Computed values

Calculations on the Ta-Co-Be compound TaCo6Be (Fm-3m) with r²SCAN yield a ρ_calc of 9.99 g cm⁻³, an energy relative to competing phases of 197 meV per atom, a cohesive energy of the solid of 4.94 eV per atom and a N(E_F) of 0.79 per eV per atom.
Calculations on thallium indium sulfide (TlInS2) (I-42d) with r2SCAN+rVV10 yield a magnetic moment per atom of 0.00 μB/atom.
Calculations on CaInNaO4Sr (P2/m) with r²SCAN yield a magnetic moment per atom of 0.00 μB/atom.
Calculations on As4Sb3Tc3 (Im-3m) with r2SCAN+rVV10 yield a magnetic moment per atom of 0.00 μB/atom.
Calculations on Cd2HfO6Si (P21/c) with r²SCAN yield a computed energy gap of 2.93 eV.
With r²SCAN, we obtain for Ta8SeS (P21/m) an area-weighted mean surface energy from the Wulff construction of 1.34 J/m^2, a largest {hkl} Wulff area fraction of 50 %, a flatness of the Wulff construction of 2.03, an equilibrium crystal shape (ECS) elongation of 1.22, an ECS sphericity of 0.81 and an energy of formation of a 5 nm nanocrystal of -0.064 eV per atom.
With r2SCAN+rVV10, we obtain for laitakarite (Bi4Se3) (R-3m) a ρ_calc of 8.30 g cm⁻³, a cohesive energy of the solid of 2.92 eV per atom and a N(E_F) of 0.045 per eV per atom.
With r2SCAN+rVV10, we obtain for LuO4Tm (P2/m) (remark: 4f moments left out) a magnetic moment per atom of 0.00 μB/atom.
Calculations on zavaritskite (BiOF) (P4/nmm) with r²SCAN yield a formation energy of -1.94 eV per atom.
Calculations on calcium yttrium tin phosphide (Ca3YSn8P8) (R-3m) with r²SCAN yield a bulk modulus of 47 GPa.
Calculations on Al2MgN4Si (Pmn21) with r²SCAN yield a bulk modulus of 199 GPa.
Calculations on double perovskite MgMoO6Sr2 (I4/m) with HSE yield a computed E_g^dir of 3.56 eV. In experiments on it, the band gap is 2.7 eV (powder, diffuse reflectance).
With HSE, we obtain for P15S2 (P-1) a computed energy gap of 0.88 eV.
With r²SCAN, we obtain for the (110) surface of Li5Rh3In8 (Pm-3m) (remark: on the Li3RhIn4 side of (110), C next to Li and Rh, O to In and Li) an energy barrier for dissociating gaseous CO2 on the surface (r²SCAN) of 0.01 eV, a r2SCAN E_act for CO2_ads dissociation of 0.94 eV and a r²SCAN transition state energy for dissociative chemisorption of CO2 of 0.01 eV.
Calculations on Ti2AuC (P4/nmm) with r²SCAN yield a largest atomic magnetic moment of 0.27 μ_B, a saturation magnetic polarisation J_s of 0.00 T, a Fermi-level spin polarization magnitude of 0.00 % and an E(lowest non-FM order) − E(FM) of -13 meV per magnetic atom.
Calculations on CaFeO5Si (C2/c) with HSE yield a computed energy gap of 1.44 eV.
With r²SCAN, we obtain for zirconium aluminum germanide (Zr2Al5Ge) (Cmmm) a shear modulus G of 93 GPa and an E-modulus of 219 GPa.
Calculations on nickel copper nitride (NiCu2N) (P4/mmm) with r²SCAN yield a mean atomic volume of 13.2 Å³ per atom.
Calculations on Tl2TiO3 (Cmcm) with r2SCANh yield a computed E_g^dir of 3.29 eV, a computed energy gap including spin-orbit interaction of 2.66 eV, a ρ_calc of 8.25 g cm⁻³ and an energy relative to competing phases of 85 meV per atom.
With r2SCAN+rVV10, we obtain for Cs2Ba2SrO4 (R3m) a bulk modulus of 35 GPa.
With HSE, we obtain for TaAsO4 (Cc) a computed E_g^dir of 4.13 eV and a computed energy gap including spin-orbit interaction of 4.12 eV.
With r2SCAN+U+rVV10, we obtain for Mo2Ni5O14Te (R3) a bulk modulus of 78 GPa.
With r²SCAN, we obtain for chromium zinc nitride (Cr3ZnN) (P-4m2) a ρ_calc of 6.24 g cm⁻³, an energy relative to competing phases of 73 meV per atom, a cohesive energy of the solid of 3.65 eV per atom and a N(E_F) of 0.29 per eV per atom.
With r²SCAN, we obtain for an interstitial helium atom in Pd-Al compound Pd3Al4 (R-3m) a ΔM_tot of the cell on adding one He atom of 0.00 μ_B.
With r2SCAN+rVV10, we obtain for the Cs-La-Ti-Bi compound CsLa2Ti6Bi10 (Fmmm) a bulk modulus of 39 GPa.
Calculations on an interstitial hydrogen atom in tantalum niobium boride (Ta2NbB6) (R-3m) with r²SCAN yield an interstitial hydrogen binding energy of -0.67 eV, an excess volume of the cell with one added H atom over the pristine cell of 1.4 Å³ and a ΔM_tot of the cell on adding one H atom of 0.00 μ_B.
Calculations on the (110) surface plane of Os-Ta-Al compound Os2TaAl (Fm-3m) with r²SCAN yield an E_surf of 3.14 J/m^2.
With r2SCAN+rVV10, we obtain for Ti2MoTe2S4 (R-3m) a formation energy of -1.11 eV per atom.
Calculations on CsISe5Si12Te7Zr12 (Amm2) with r²SCAN yield a ρ_calc of 5.62 g cm⁻³, an energy relative to competing phases of 18 meV per atom, a cohesive energy of the solid of 5.12 eV per atom and a N(E_F) of 0.18 per eV per atom.
With HSE, we obtain for lanthanum bismuth oxide (La7BiO12) (R-3) a computed E_g^dir of 4.40 eV.
Calculations on Ni5Pd4 (Immm) with r²SCAN yield a mean atomic volume of 12.8 Å³ per atom.
Calculations on cerium platinum zirconium oxide (Ce8Pt2ZrO20) (P1) with r2SCAN+U yield a magnetic moment per atom of 0.00 μB/atom.